Computed values

Crystal	Symmetry	System	Method	Remark	Result	experimental value
ScPb2TaO6	Amm2	Cu_Pb, 1-in-8 replacement	PBEsol	-	substitution energy 2.87 eV	-
(010)-oriented SrCl2 surface	Pnnm	13.3-Å-thick slab	r²SCAN+D3(BJ)	doubtful: it includes the strain energy of another functional's geometry	E_surf 0.37 J m⁻²	-
Ti2WMoSe4Te3S	Pm	-	PBE+D3(BJ)	-	mass density 7.088 g cm⁻³; mean nearest-neighbor separation 2.541 Å; a-axis lattice constant 5.974 Å; length of lattice vector b 3.308 Å; cell length c 13.12 Å; conventional unit cell angle β 90.18 degrees	-
γ-HMnO2	P2_1/c	Zn_Mn, doped with 12.5% zinc	PBEsol	not the ground state	M_tot per cell 27 Bohr magnetons; largest single-site spin moment (m_max) 3.681 Bohr magnetons	-
CdZn4Se5	R3m	-	PBEsol	-	average volume per atom 23.5 Å^3/atom	-
(001)-oriented ζ-Fe2N-type W2C surface	-	10.4-Å-thick slab	PBEsol	-	E_vac − EF 4.03 eV	W2C (phase not stated): work function 4.58 eV (Richardson constant 190 A/cm2K2)
pyrite-type NiS2	Pa-3	P substituting for S, 1 in 16	LDA	doubtful: it includes the strain energy of another functional's geometry	substitution energy -0.02 eV	-
dhcp Al	-	-	LDA	-	electronic DOS in a window of about ±0.4 eV centered on the Fermi energy 0.421 states/eV per atom	-
SrSnP	-	film, in (001) orientation,, approximately 9 Å thick, indexed in the ordered unit cell, with Pb on the outermost Sn sites	WC	-	E_vac − EF 4.25 eV	-
La2Ni2In	P4/mbm	(100) surface, 3.8 Å film	PBE	doubtful	electronic DOS in a window of about ±0.2 eV centered on the Fermi energy 0.739 states/eV per atom	-
(10-11)-oriented C4Si surface	R-3m	9.5-Å-thick slab	PET-OMAD-S (machine-learned potential)	-	E_surf 2.35 J m⁻²	-
NiAl	-	film, in (110) orientation,, thickness ~12 Å, Si replacing the outermost Al atoms	PBEsol	-	E_vac − EF 5.00 eV	-
scheelite-type PbMoO4	-	W_Mo, 1-in-4 replacement	mBJ	-	calculated largest gap near EF 3.196 eV; calculated energy gap between occupied and unoccupied states 3.196 eV	-
Bi6Te5Se	P3m1	neutral V_Bi (site 6 of 6), 36-site supercell, all Δμ = 0 relative to the elemental phases	MACE-MPA-0+D3(BJ) (machine-learned potential)	-	formation energy 1.29 eV	-
WS3	Pm-3m	vanadium atom occupying a W lattice site, 1-in-8 replacement	PBEsol	doubtful	M_tot per cell 0.996 Bohr magnetons	-
V3As2Se3	P-62m	Te substituting for As, 1 in 6	PBEsol	not the ground state	electronic DOS in a window of about ±0.4 eV centered on the Fermi energy 0.747 states/eV per atom; near-EF spin polarization 41.20 %; M_tot per cell 10.55 Bohr magnetons; largest single-site spin moment (m_max) 1.132 Bohr magnetons	-
SnSiGe2	R3m	neutral Si_Ge (next to 3 Si and 1 Sn), supercell of 28 atoms	PBE	-	electronic DOS in a window of about ±0.4 eV centered on the Fermi energy 0.075 states/eV per atom	-
SiC	Cm	N_C (next to 2 C and 2 Si), 1-in-15 replacement	LDA	-	electronic DOS in a window of about ±0.4 eV centered on the Fermi energy 0.145 states/eV per atom	-
ZnSiN2	R3m	-	HSE06	-	calculated largest gap near EF 1.957 eV; calculated energy gap between occupied and unoccupied states 1.957 eV	-
A15 Nb3Sn	Pm-3n	-	PBEsol	-	E_f -0.22 eV atom⁻¹	NbSn0.3333 (alloy, Pm-3n): formation enthalpy -21.59 kJ/mol (298 K, Knudsen effusion mass spectrometry at high temperature)
(010)-oriented FeCoNi surface	Imm2	3.5-Å-thick slab	PBEsol	-	net spin moment 1.80 μB per atom	-
Rh3CoNi2	R32	-	SevenNet-0 (machine-learned potential)	-	E_f 0.07 eV atom⁻¹	-
(11-20)-oriented Mg2STe surface	P3m1	6.4-Å-thick slab	PBEsol	-	calculated minimum vertical band gap 2.583 eV	-
GeCSi2O8	P3	-	PBE	-	direction-averaged hole mass mh (harmonic mean) 2.002 m₀; maximum phonon frequency at Γ (simulation cell) 1246 1/cm	-